DFT results

Q: What does LDA (VWN) give for YbMn2Sb2 (space group #164) (remark: not the ground state)?
A: The net moment is 1.70 μB per atom.

Task: estimate the rVV10 result for copper(III) fluoride (CuF3) (space group #12).
Answer: net moment 0.50 μB per atom

Q: What does DFT (r2SCAN) give for YCuMnGe2 (space group #119) (+1.5% uniaxial strain along [110], other dimensions held)?
A: The net moment is 0.75 μB per atom.

Task: estimate the MS-B86bl result for Mn2P (space group P4/nmm) (remark: not the ground state).
Answer: net moment 1.65 μB per atom

Q: What does BLYP give for CrSnO2 (space group P63/mmc)?
A: The net moment is 0.74 μB per atom.

Task: estimate the LAK result for MgNbCuNi (space group F-43m) (on the lattice of MgNbIrNi).
Answer: net moment 0.00 μB per atom

Q: What does r2SCAN+rVV10 give for gamma-nickel orthosilicate (-0.8% biaxial strain in the (110) plane)?
A: The net moment is 0.57 μB per atom.

Q: What does hybrid DFT (HSE06) give for nickel metasilicate (NiSiO3) (space group #148) (-1.5% uniaxial strain along [0001])?
A: The net moment is 0.40 μB per atom.

Q: What does rev-vdW-DF2 give for Fe9ZnCd2 (space group #65) (remark: doubtful)?
A: The net moment is 0.82 μB per atom.

Task: estimate the r2SCAN+rVV10 result for V3Co4Zn (space group #166) (on the lattice of Ti3Co4Zn).
Answer: net moment 0.62 μB per atom

Q: What does DFT (r2SCAN) give for InGaV2As4 (space group #38)?
A: The net moment is 0.50 μB per atom.

When unstrained Co2FeSi (full Heusler L21, Fm-3m) is measured, the saturation moment per atom is 1.488 μB.
Task: estimate the DFT (LDA) result for Co2FeSi (space group #225) (-2.4% uniaxial strain along [001]).
Answer: net moment 1.16 μB per atom

Q: What does DFT (r2SCAN) give for CrRh4CuGa2 (space group #123) (at 2.5 GPa)?
A: The net moment is 0.00 μB per atom.

Task: estimate the DFT-PBEsol result for CrCu5 (space group #65) (remark: doubtful: it relaxed to a cell whose proportions differ from the given one's by over 8%).
Answer: net moment 0.00 μB per atom

Q: What does DFT (LDA) give for Ca3Ru2Au (space group #123) (remark: doubtful)?
A: The net moment is 0.31 μB per atom.

Q: What does BEEF-vdW give for VWS4 (space group #38)?
A: The net moment is 0.15 μB per atom.

Measurements on unstrained Co0.25Ni0.75 (alloy, fcc, Fm-3m) find a saturation moment per atom of 0.876 μB (298 K).
Q: What does SOGGA give for L12 Ni3Co (space group #221) (+2.4% biaxial strain in the (001) plane, other dimensions held)?
A: The net moment is 0.91 μB per atom.

Task: estimate the DFT-PBEsol result for CoPt2Ni (space group #123).
Answer: net moment 0.86 μB per atom

Q: What does MS0 give for Ta2Mn (space group #140)?
A: The net moment is 0.42 μB per atom.

In the lab, CoFe (Pm-3m) shows a saturation moment per atom of 2.35 μB (CsCl type (B2), atomically ordered).
Task: estimate the DFT (r2SCAN) result for B2 CoFe (space group #221).
Answer: net moment 2.41 μB per atom

Q: What does MS-PBEl give for ScNb2Mn3 (space group #123) (remark: doubtful: it relaxed to a cell whose proportions differ from the given one's by over 8%)?
A: The net moment is 0.77 μB per atom.

Task: estimate the HISS result for Gd6TeO12 (space group R-3).
Answer: net moment 2.21 μB per atom

Q: What does DFT-PBEsol give for MnNi (space group #65) (remark: doubtful)?
A: The net moment is 0.74 μB per atom.

Q: What does vdW-DF-cx give for BaVNiP2 (space group #119) (-0.8% biaxial strain in the (110) plane)?
A: The net moment is 0.17 μB per atom.